Computed values

Q: What does DFT-r2SCAN give for O2TeY2 (No. 139)?
A: The V/N is 19 Å³ per atom.

Q: What does DFT-r2SCAN give for BaAg5 (P6/mmm)?
A: The V/N is 23 Å³ per atom.
Experimentally, it has a volume of 21.94 Å³/atom (diffraction).

Q: What does DFT-r2SCAN give for As2O7Zr (No. 4)?
A: The V/N is 16 Å³ per atom.

Task: estimate the DFT-PBEsol result for spinel Sn3N4 (Fd-3m).
Answer: V/N 13 Å³ per atom

Q: What does DFT-HSE06 give for AuCuInTi (No. 216) (non-spin-polarized)?
A: The V/N is 17 Å³ per atom.

Task: estimate the DFT-r2SCAN result for CoNi9 (No. 36).
Answer: V/N 11 Å³ per atom

Q: What does r²SCAN+rVV10 give for STi (No. 59)?
A: The V/N is 15 Å³ per atom.
In experiments on STi (R-3m), the volume is 14.86 Å³/atom (diffraction).

Q: What does DFT-r2SCAN give for SiY (No. 62)?
A: The V/N is 22 Å³ per atom.

Q: What does r²SCAN+rVV10 give for stannite-type CdCu2SiTe4?
A: The V/N is 28 Å³ per atom.

Q: What does r²SCANh give for Bi4O28RuSn6WY4 (No. 1)?
A: The V/N is 13 Å³ per atom.

Task: estimate the DFT-PBEsol result for Pd2PtRh4 (No. 166).
Answer: V/N 14 Å³ per atom

Q: What does r²SCAN+U+rVV10 give for Ge2I24Mn13 (No. 1)?
A: The V/N is 34 Å³ per atom.

Task: estimate the DFT-r2SCAN result for B8ClN3Sc8 (No. 156).
Answer: V/N 11 Å³ per atom

Q: What does DFT-r2SCAN give for As2Pd5Rb2Y (No. 63)?
A: The V/N is 23 Å³ per atom.

Task: estimate the r²SCAN+rVV10 result for YBi6SbS12 (P21/m).
Answer: V/N 24 Å³ per atom

Q: What does DFT-r2SCAN give for In4IrLa3 (No. 140)?
A: The V/N is 28 Å³ per atom.